Calculated properties

* Ta2WMo6, thin film exposing the (100) face, about 12 Å thick (on the ordered crystal's own axes): N12 electronic density of states near the Fermi level (within about 0.2 eV) 0.671 states/eV per atom
* Mg4IrPtAl2 (11-20) surface (space group P-6m2, no. 187), 6.5 Å film: SG4 vacuum work function 4.00 eV
* Zr6Ga2Al (10-10) surface (space group P-62m, no. 189), 13.0 Å film: HSEsol vacuum work function 3.67 eV
* LiRhSe2 (space group P-3m1, no. 164): DFT-LDA (remark: doubtful: it includes the strain energy of another functional's geometry) ΔHf -0.75 eV/atom
* Li6TaBiO8 (space group Fmm2, no. 42): AM05 average electron effective mass 1.01 m_0
* GeSb2Te4 (GST-124) (space group Pbam, no. 55): r2SCAN+rVV10 cell parameter a 8.024 Å, unit-cell parameter b 14.02 Å, length of lattice vector c 4.161 Å
* trirutile-type lithium hexafluorogermanate: N12 (remark: doubtful: it includes the strain energy of another functional's geometry) ΔHf -2.82 eV/atom
* Hf4TiSSe9, neutral Hf vacancy (site 1 of 4) in a sheet, 30-atom cell: PBEsol+SOC (remark: doubtful: the moment doesn't fit the electron count, so bands are partly filled on this k-mesh) net μ_spin per cell 0.661 μB, max. atomic spin moment ms 0.300 μB, maximum on-site orbital magnetic moment (absolute value) 0.010 μB
* Bi2S3 (bismuth trisulfide) (space group P-1, no. 2), neutral sulfur vacancy (6-fold site), 30-atom cell, Bi-rich: r2SCAN+D3(BJ) E_f 1.56 eV
* Hf2NiSi2 (100) surface (space group P4/mbm, no. 127), 12.3 Å film: HSE06 hybrid DFT electronic density of states near the Fermi level (within about 0.2 eV) 0.285 states/eV per atom
* Ti4IrCo (space group P4/mmm): DFT (PBEsol) ΔHf -0.51 eV/atom
* Sr3V2O8 (strontium orthovanadate) (space group R-3m, no. 166): CAM-B3LYP calculated energy band gap 8.55 eV [measured: band gap 3.45 eV (powder, 295 K, UV-visible diffuse reflectance)]
* CoNiSi (space group Pnma, no. 62): r2SCAN+rVV10 electronic density of states near the Fermi level (within about 0.4 eV) 0.767 states/eV per atom
* KGeF3, (100) film, about 14 Å thick (on the ordered crystal's own axes), with Cs for the outermost K: HSE06 hybrid DFT calculated energy band gap 4.46 eV
* SiO2 (silicon dioxide) (space group P1, no. 1), tin replacing silicon (site 1 of 4), 1 in 16: DFT (PBEsol) cell parameter a 4.967 Å, unit-cell parameter b 7.179 Å, length of lattice vector c 7.190 Å, mean dopant-site bond length (CN = 4) 1.927 Å, relative variation of the volume per atom 2.337 %
* C6NH6Br3 (space group P2_1/m, no. 11), neutral hydrogen vacancy (site 3 of 5), 32-atom cell: PBEsol+D3(BJ) net μ_spin per cell 1 μB, max. atomic spin moment ms 0.819 μB
* Hf6ZrTi2 (space group P6/mmm, no. 191): PET-OMAD-S (machine-learned potential) atomic volume 20.6 A^3/atom
* ZrMo2O8 (space group C2/m), W substituting for Mo, 1 in 8: r2SCAN+rVV10 (remark: doubtful: the cells may differ in a second way, such as a distortion that only some of them made, so their differences needn't come from the stated change) substitution energy E_sub -0.56 eV
* RbCuFCl2 (space group I4/mcm), (100) surface, 10.9 Å film: r2SCAN+D4 calculated energy band gap 0.00 eV
* GeBiTe3 (space group P-31m): PET-MAD-S 1.6+D3(BJ) (machine-learned potential) K0 24 GPa
* V2Ni3 (space group Cmcm), (100) surface, 19.0 Å film: r2SCAN meta-GGA surface energy γ 2.75 J/m2
* Mn2Hg5 (space group P4/mbm), (100) surface, 4.9 Å film: HSEsol vacuum work function 4.16 eV
* TiSnPt2Se8 (space group C2/m), neutral Pt-on-Se antisite (site 3 of 4), 24-atom cell: r2SCAN+rVV10 electronic density of states near the Fermi level (within about 0.4 eV) 0.293 states/eV per atom
* Ti4W (010) surface (space group P2_1/m, no. 11), 6.9 Å film: HSE06 hybrid DFT vacuum work function 4.56 eV
* TeOSe (space group P2_1/m, no. 11), antimony replacing selenium, 1 in 8: r2SCAN+D3(BJ) net μ_spin per cell 1 μB, max. atomic spin moment ms 0.399 μB
* HfGeO4 (hafnium germanate) (space group P2_1/c, no. 14): SevenNet-l3i5 (machine-learned potential) atomic volume 11.2 A^3/atom [measured: HfGeO4 (I41/a): volume 10.34 Å³/atom (diffraction)]
* Li2CaAg2As2 (10-11) surface (space group R-3m, no. 166), 11.2 Å film: PET-OMat-S (machine-learned potential) surface energy γ 0.77 J/m2
* TiNbSi4 (space group C2/m), (100) surface, 13.6 Å film: PET-OMAD-S (machine-learned potential) surface energy γ 1.46 J/m2
* NbPd14Al (space group P4/mmm, no. 123), neutral palladium vacancy (site 4 of 5), 32-atom cell, from the pure elements: SOGGA (remark: doubtful: it includes the strain energy of another functional's geometry) E_f 1.89 eV
* Ta4Mo3 (space group I4/mmm, no. 139), neutral molybdenum vacancy (site 2 of 2), 35-atom cell, Mo-rich: DFT (PBEsol) E_f 3.30 eV
* Sc3Zr (space group P4/mmm, no. 123): PET-OMat-S (machine-learned potential) atomic volume 24.1 A^3/atom
* Na3Ca3AlSb4 (space group P6_3mc, no. 186), scandium replacing calcium, 1 in 12: DFT-LDA (remark: doubtful) net μ_spin per cell 0.499 μB, max. atomic spin moment ms 0.192 μB